DFT results

AlCu (space group Pm-3m, cubic), +1.6% biaxial strain in the (001) plane
functional: DFT (PBEsol)
lowest zone-centre optic mode frequency (negative when imaginary): 251.1 cm⁻¹

half-Heusler IrTiAs
functional: hybrid DFT (HSE06)
lowest zone-centre optic mode frequency (negative when imaginary): 211.5 cm⁻¹

alpha-MoTe2, -1% biaxial strain in the (0001) plane
functional: r2SCAN+rVV10
lowest zone-centre optic mode frequency (negative when imaginary): 23.79 cm⁻¹
average lattice thermal conductivity at room temperature: 18.69 W/m·K
in-plane (⊥ c) lattice thermal conductivity at room temperature: 26.74 W/m·K
c-axis component of the lattice thermal conductivity tensor at room temperature: 2.605 W/m·K
average κL at room temperature (isotopically pure): 19.98 W/m·K
experiment: unstrained MoTe2 (P63/mmc): thermal conductivity = 19 W/(m K) (single crystal, in the basal plane, 300 K, beam-offset TDTR), thermal conductivity = 2.5 W/(m K) (single crystal, along c, 300 K, TDTR)

TiAl3-type InPd3 (space group I4/mmm, tetragonal), at 7.5 GPa
functional: PET-OMat-S (machine-learned potential)
lowest zone-centre optic mode frequency (negative when imaginary): 139.2 cm⁻¹

Pd2LaSi (space group R-3m, rhombohedral)
functional: DFT (r2SCAN)
lowest zone-centre optic mode frequency (negative when imaginary): 81.56 cm⁻¹

PbNi5 (space group R32, rhombohedral), on the lattice of Pd5Pb
functional: MACE-MPA-0 (machine-learned potential)
lowest zone-centre optic mode frequency (negative when imaginary): -72.69 cm⁻¹

Pt4CoFeTa2 (space group Cmmm, orthorhombic), on the lattice of Ta2FeCoNi4
functional: DFT (PBEsol)
lowest zone-centre optic mode frequency (negative when imaginary): 93.64 cm⁻¹

CaBeSi2N4 (space group I-4)
functional: DFT (PBEsol)
lowest zone-centre optic mode frequency (negative when imaginary): 216.2 cm⁻¹
⟨ε∞⟩: 5.212
static refractive index n(0) averaged over directions: 2.283
birefringence (ne − no): -0.014

CuPd2Mg (space group Fm-3m, cubic)
functional: DFT (PBEsol)
lowest zone-centre optic mode frequency (negative when imaginary): 146.1 cm⁻¹

Cs2MoF5 (space group P4/mmm), +0.75% biaxial strain in the (001) plane
functional: DFT (PBEsol)
remark: not the ground state
lowest zone-centre optic mode frequency (negative when imaginary): 38.97 cm⁻¹

CdCu2GeS4 (space group I-4, tetragonal), on the lattice of Cu2ZnGeS4
functional: DFT (r2SCAN)
lowest zone-centre optic mode frequency (negative when imaginary): 59.48 cm⁻¹

D022 NbAl3 (space group I4/mmm)
functional: DFT (r2SCAN)
lowest zone-centre optic mode frequency (negative when imaginary): 174.8 cm⁻¹

BiBaO3 (space group R3, rhombohedral)
functional: DFT (r2SCAN)
lowest zone-centre optic mode frequency (negative when imaginary): 90.40 cm⁻¹

WBaAs3 (space group C2/m, monoclinic), at 4.5 GPa
functional: PET-OMAD-S (machine-learned potential)
lowest zone-centre optic mode frequency (negative when imaginary): 54.85 cm⁻¹

orthorhombic YLaO3
functional: DFT (r2SCAN)
lowest zone-centre optic mode frequency (negative when imaginary): 64.31 cm⁻¹
⟨ε∞⟩: 4.247
static refractive index n(0) averaged over directions: 2.061

AlAg2 (space group C2/m, monoclinic)
functional: DFT (r2SCAN)
lowest zone-centre optic mode frequency (negative when imaginary): 61.99 cm⁻¹

AuLaO2 (space group R-3m, rhombohedral), at 12 GPa
functional: DFT (PBEsol)
lowest zone-centre optic mode frequency (negative when imaginary): 81.14 cm⁻¹
⟨ε∞⟩: 5.642
static refractive index n(0) averaged over directions: 2.375
birefringence (ne − no): -0.107

GaTiSi (space group Cmcm, orthorhombic)
functional: hybrid DFT (HSE06)
lowest zone-centre optic mode frequency (negative when imaginary): 106.9 cm⁻¹

Ag3Rb2FrAs2 (space group R-3m, rhombohedral), on the lattice of FrRb2Ag3P2
functional: DFT (PBEsol)
lowest zone-centre optic mode frequency (negative when imaginary): 46.63 cm⁻¹

VK2Cl3F (space group Immm, orthorhombic)
functional: hybrid DFT (HSE06)
remark: not the ground state
lowest zone-centre optic mode frequency (negative when imaginary): 61.34 cm⁻¹

CdCu2GeSSe3 (space group Cm, monoclinic), at 4 GPa
functional: PET-MAD-S 1.6 (machine-learned potential)
lowest zone-centre optic mode frequency (negative when imaginary): 37.68 cm⁻¹

CdSiN2 (space group I-42d, tetragonal), +2.4% biaxial strain in the (001) plane, other dimensions held
functional: hybrid DFT (HSE06)
lowest zone-centre optic mode frequency (negative when imaginary): 120.5 cm⁻¹

TiF (space group R-3m, rhombohedral)
functional: rVV10
lowest zone-centre optic mode frequency (negative when imaginary): 135.7 cm⁻¹

Au2PtHf (space group P4/mmm, tetragonal)
functional: hybrid DFT (HSE06)
lowest zone-centre optic mode frequency (negative when imaginary): 17.81 cm⁻¹